Simulation summary

compound & space group & system & theory & remark & result & experiment \\
\hline
Co & Fm3̄m, no. 225 & (110) surface plane, t_film = 3.7 Å & DFT (PBE) & - & work function φ 4.3 eV & Co (fcc, Fm-3m): work function = 5 eV \\
Hf₃CN₂ & C2/c, no. 15 & F-on-N substitution (site 1 of 2), site fraction 1/12 & r2SCAN meta-GGA & - & density of states N(E) averaged over approximately EF ± 0.4 eV 0.239 states/eV per atom & - \\
YAl₄N₅ & C2/m, no. 12 & (100) surface plane, t_film = 8.7 Å & r2SCAN meta-GGA & - & valence band maximum below the vacuum level 4.9 eV & - \\
anatase-type ZrO2 & I41/amd & (110) surface, 4.2 Å film & DFT (PBE) & - & calculated direct band gap 2.648 eV & bulk ZrO2 (monoclinic, P21/c): smallest direct gap = 5.3 eV (electron energy loss spectroscopy) \\
CsKBr2 & P4/mmm & - & DFT (PBE) & - & volume 38 A^3/atom & - \\
Heusler CrFe₂Al & - & (110) surface plane, t_film = 5.9 Å & MACE-MPA-0 (machine-learned potential) & - & specific surface energy 2.1 J m-2 & - \\
SnMoSSe₃ & Cm, no. 8 & 2D form, 1L & r²SCAN+rVV10 & - & work function φ 5.5 eV & - \\
rock-salt HfN & Fm-3m & (001) surface, 9.1 Å film & PBE+rVV10L & doubtful: it includes the strain energy of another functional's geometry & specific surface energy 1.9 J m-2 & - \\
CuSn3O4 & Pmm2 & - & PBE+D3(BJ) & - & density of states N(E) averaged over approximately EF ± 0.2 eV 0.225 states/eV per atom & - \\
In₄AlP₄Sb & Cm, no. 8 & (010) surface plane, t_film = 4.2 Å & DFT (PBE) & - & CBM depth below vacuum 3.6 eV & - \\
CaMg₂Sb₂ & - & film with its surfaces parallel to the (0001) planes, ~8 Å thick, outermost Mg replaced by Cd & DFT (PBE) & - & valence band maximum below the vacuum level 4.1 eV & - \\
BiSb₃Se₃Te₃ & - & neutral Se monovacancy (next to 1 Bi and 5 Sb) in a sheet, cell size N_atoms = 20 & r²SCAN+D4 & doubtful & valence band maximum below the vacuum level 4.4 eV & - \\